Calculated properties

We ran rVV10 on C6H12N2O4 (P-1, #2) and found that its atomic volume is 8.1 Å³/atom. Measurements on it find a volume of 8.17 Å³/atom (120 K, diffraction).

When CoPtPdNi5 (P4/mmm, #123) is calculated with DFT (PBEsol), the atomic volume is 11.6 Å³/atom.

When Mo2TaSe2Te4 (P3m1, #156) is calculated with DFT-LDA, the calculated energy gap is 0.00 eV.

We ran r2SCAN meta-GGA on In5PAs4 (Imm2) (+1.5% biaxial strain in the (100) plane) and found that its energy relative to the unstrained structure is 4.527 meV/atom and its ⟨σ∥⟩ (tension positive) is 1.721 GPa.

When Au12Bi3Sb (Fmm2, #42) is calculated with SevenNet-l3i5 (machine-learned potential) (remark: doubtful: it relaxed to a cell whose proportions differ from the given one's by over 8%), the atomic volume is 21.5 Å³/atom.

We ran DFT-LDA on Ruddlesden-Popper Ba2SnO4 (I4/mmm) and found that its conduction-band effective mass is 0.38 mₑ.

When CoPt6In (P4/mmm, #123) is calculated with DFT-LDA (remark: not the ground state), the atomic volume is 14.7 Å³/atom.

When Ba2GeSe2S2 (P21/m) is calculated with vdW-DF-cx (remark: doubtful), the conduction-band effective mass is 0.64 mₑ.

We ran LDA (VWN) on ZrCu3S4 (P-43m, #215) (-1.5% equibiaxial strain in (001)) and found that its density of states within about 0.2 eV of the Fermi energy is 0.987 states/eV per atom.

We ran r2SCAN meta-GGA on InAl2GaAs2Bi2 (Cm, #8) and found that its atomic volume is 28.5 Å³/atom.

When Fe3Pt5CoNi (Pm, #6) is calculated with WC, the density of states within about 0.2 eV of the Fermi energy is 0.851 states/eV per atom, the spin polarisation near the Fermi level is -53.45 % and the largest atomic spin magnetic moment is 2.984 Bohr magnetons.

We ran r²SCAN-L on WTiCrC3 (P-6m2, #187) (P-6m2-type order, 0% pairs of dissimilar atoms) and found that its calculated energy gap is 0.00 eV.

When SrCa3Ir2Ag2N2 (Fmmm, #69) is calculated with HSE06 hybrid DFT, the formation energy from the elements is -0.52 eV per atom.

When Pr2O3 (praseodymium(III) oxide) (P-3m1, #164) (-1.2% equibiaxial strain in (11-20)) is calculated with DFT (PBEsol), the atomic volume is 14.3 Å³/atom. Measurements on unstrained Pr2O3 (P321) find a volume of 15.40 Å³/atom (diffraction).

We ran r2SCAN meta-GGA on LaPtAu2 (C2/c, #15) (under uniaxial strain of +2.4% in the [100] direction) and found that its density of states within about 0.2 eV of the Fermi energy is 0.364 states/eV per atom, its energy relative to the unstrained structure is 2.395 meV/atom and its σ_uniaxial (tensile > 0) is 1.495 GPa.

We ran r2SCAN meta-GGA on NaC9H7O7 (P-1, #2) (-1.5% strain along the [001] axis, no transverse cell relaxation) (remark: doubtful: two programs disagree under PBEsol) and found that its largest O–ligand distance in the first coordination shell is 1.457 Å.

We ran r²SCAN+D3(BJ) on ScSeCl7 (P1) and found that its atomic volume is 28.1 Å³/atom.

We ran r²SCAN+rVV10 on WTiMo2Se8 (Imm2, #44) and found that its crystallographic density Dx is 6.946 g/cm3, its average distance from each atom to its closest neighbor is 2.533 Å, its unit-cell edge length a is 3.337 Å, its unit-cell edge length b is 25.96 Å, its c-axis lattice parameter is 5.827 Å and its mean Se-site bond distance (CN = 3) is 2.541 Å.

When CaCuF6 (R-3, #148) is calculated with vdW-DF-C09 (remark: doubtful: it includes the strain energy of another functional's geometry), the formation energy from the elements is -2.26 eV per atom.

When Th2FeSnN2As2 (P-4m2, #115) is calculated with r2SCAN meta-GGA, the reflectance at 589 nm is 39.15 %, the n at 589 nm is 3.964, the k at 589 nm is 1.189, the n at 193 nm is 1.421 and the k at 193 nm is 2.285.

We ran r2SCAN meta-GGA on CoNiAgCu (Pmm2, #25) (+1% strain along the [001] axis, no transverse cell relaxation) and found that its σ_uniaxial (tensile > 0) is 2.259 GPa.

We ran DFT-LDA on V3Pt (Pm-3m, #221) and found that its atomic volume is 13.3 Å³/atom. As measured, it has a volume of 15.04 Å³/atom (diffraction).

We ran r²SCANh on BaSrB2F10 (Imm2, #44) and found that its calculated Eg (direct) is 8.967 eV.

When CaCd (Pnma, #62) is calculated with DFT (PBEsol), the compression modulus is 32 GPa.